Computed values

| Compound | Space group | Method | Remark | Calculated band-gap energy [eV] | measured |
|---|---|---|---|---|---|
| ordered Ga0.5Al0.5O | R-3m | HSE06 hybrid DFT | without spin-orbit coupling | 0.0 | - |
| titanium ruthenium sulfide Ti7RuS24 | Cm | r2SCAN+rVV10 | - | 0.8 | - |
| strontium tin niobium oxide Sr23SnNb4O32 | Cm | HSE06 hybrid DFT | - | 1.1 | - |
| zirconium titanium oxide ZrTi2O6 | Pbcn | HSE06 hybrid DFT | - | 4.9 | - |
| Sr3ZnGa8(SeO3)16 | P1 | HSE06 hybrid DFT | - | 5.5 | - |
| zircon-type LuVO4 | - | an optimally tuned hybrid with spin-orbit coupling | - | 5.1 | band gap 3.76 eV (optical absorption) |
| calcium rhodium phosphide CaRh4P3 | P4/mmm | r2SCAN meta-GGA | - | 0.0 | - |
| La-Sn compound LaSn5 | Immm | r2SCAN+rVV10 | - | 0.0 | - |
| calcium magnesium oxide Ca2MgO3 | P-3m1 | HSE06 hybrid DFT | - | 5.7 | - |
| aluminum rhodium ruthenium oxide Al7RhRu8O32 | P-1 | HSE06 hybrid DFT | - | 0.0 | - |
| silver magnesium indium selenide AgMg2InSe4 | Cm | an optimally tuned hybrid with spin-orbit coupling | - | 1.7 | - |
| thortveitite-type Cd2As2O7 | - | HSE06 hybrid DFT | - | 3.7 | - |
| Y2MgTe4 | Fd-3m | HSE06 hybrid DFT | - | 1.3 | - |
| Sr2MgGe2O7 melilite | - | HSE06 hybrid DFT | - | 5.5 | - |
| ordered Ta0.25Nb0.75Te2 | P-6m2 | r2SCAN+rVV10 | - | 0.0 | - |
| SiSeS | P2_1/c | HSE06 hybrid DFT | - | 3.6 | - |
| Mg2Zn3SeS4 | Imm2 | DD-r2SCANH with spin-orbit coupling | - | 3.9 | - |
| LaWN3 | R3c | HSE06+D3 | - | 1.9 | band gap 1.2 eV (powder) |
| Zr3Te2S4 | C2/m | HSE06 hybrid DFT | - | 0.5 | - |
| scandium ruthenium germanide ScRuGe2 | Pbam | r2SCAN meta-GGA | - | 0.0 | - |
| Ag7AuTa4Nb4O24 | I4mm | HSE06 hybrid DFT | - | 2.8 | - |
| barium tin tantalum oxide Ba5SnTa36O96 | C2 | r2SCAN meta-GGA | - | 2.6 | - |
| ordered CaZr0.5Ti0.5GeO5 | P-1 | HSE06 hybrid DFT | - | 5.0 | - |
| RbClF | I4/mmm | r2SCAN+rVV10 | - | 3.4 | - |